| compound | space group | case | lab value | theory | remark | result |
|---|---|---|---|---|---|---|
| RuCoPt2Si8 | P2/m, #10 | - | - | DFT (LDA) | - | calculated band gap 0.00 eV |
| ZrTa3Ge4 | Pmm2, #25 | in the ZrTa3Si4 lattice | - | DFT (PBE) | - | density of states within about 0.2 eV of the Fermi level 0.479 states/eV per atom |
| InGa2AlAs4 | P-4m2, #115 | -1.2% [100] uniaxial strain | - | PET-OMAD-S+D3(BJ) (machine-learned potential) | - | lowest optical phonon at the zone centre (negative if imaginary) 45.88 cm⁻¹ |
| Nb3Ru2CoGe3 | Ima2, #46 | - | - | DFT (PBE) | - | net moment 0.00 μB per atom |
| ZnTaSb2 | R3m, #160 | - | - | DFT (PBE) | - | density 6.704 g/cm³; mean distance to the nearest neighbour 2.673 Å; lattice constant a 4.362 Å; lattice constant c 22.09 Å; mean distance from the Ta site to its 4 nearest neighbours 2.723 Å |
| SnP2 | Pa-3, #205 | - | - | MACE-MPA-0 (machine-learned potential) | - | volume 21.4 Å³ per atom |
| Bi2O3 | Fd-3m, #227 | - | - | CHGNet 0.3.0+D3(BJ) (machine-learned potential) | without LO-TO splitting | top optical phonon 576 cm⁻¹ |
| shandite Ni3Pb2S2 | - | (0001) plane strained biaxially by +2%, remaining dimensions unchanged | - | PET-OMat-S (machine-learned potential) | - | energy relative to the unstrained cell 5.645 meV/atom; mean in-plane stress, positive in tension 2.371 GPa |
| TiSe2 | - | sheet | - | DFT (PBEsol) | - | mean distance to the nearest neighbour 2.532 Å; height between the outermost atoms 3.111 Å; lattice constant a 3.461 Å; mean distance from the Ti site to its 6 nearest neighbours 2.532 Å |
| GeSi2O6 | C2 | +1.5% uniaxial strain along [001] | - | DFT (PBEsol) | - | calculated smallest direct gap 4.693 eV |
| C14 Laves phase TiFe2 | P6_3/mmc, #194 | - | ordered moment 1.4 μB (for Fe, the largest, on the 6h site, at 4 K) | DFT (PBE) | doubtful | density of states within about 0.4 eV of the Fermi level 1.138 states/eV per atom; spin polarisation near the Fermi level -8.33 %; largest spin moment on one atom 1.664 μB |
| WC-type TaC | - | - | - | BLYP | without LO-TO splitting | top optical phonon 461 cm⁻¹ |
| LaAgTa2O7 | I-4m2, #119 | -1% [110] uniaxial strain | - | PET-MAD-S 1.6 (machine-learned potential) | - | energy relative to the unstrained cell 0.759 meV/atom; uniaxial stress, positive in tension -1.625 GPa |
| Zn2SeTe | C2/m, #12 | - | ZnSe0.5Te0.5 (alloy, F-43m): band gap 2.3 eV | rev-vdW-DF2 | - | calculated band gap 0.00 eV |
| TiMo | Cmmm | - | - | MACE-MPA-0 (machine-learned potential) | - | volume 16.0 Å³ per atom |
| hcp Fe | - | -3% [11-20] uniaxial strain | unstrained Fe (α (bcc), Im-3m): density 7.86 g/cm³ | DFT (PBE) | doubtful | lattice constant c 3.907 Å; density 9.277 g/cm³; mean distance to the nearest neighbour 2.384 Å; shortest distance from Fe to its first shell of neighbours 2.384 Å; longest distance from Fe to its first shell of neighbours 2.455 Å; mean transverse strain 0.688 % |